Computed values

With DFT-PBEsol, we obtain for SnSiO4 (space group P2) (+2.4% biaxial strain in the (100) plane) an atomic volume of 14.4 Å^3/atom. Measurements on CuTe (Pmmn) find a volume of 22.45 Å³/atom (diffraction). With DFT-PBEsol, we obtain for CuTe (space group Fm-3m) an atomic volume of 19.6 Å^3/atom.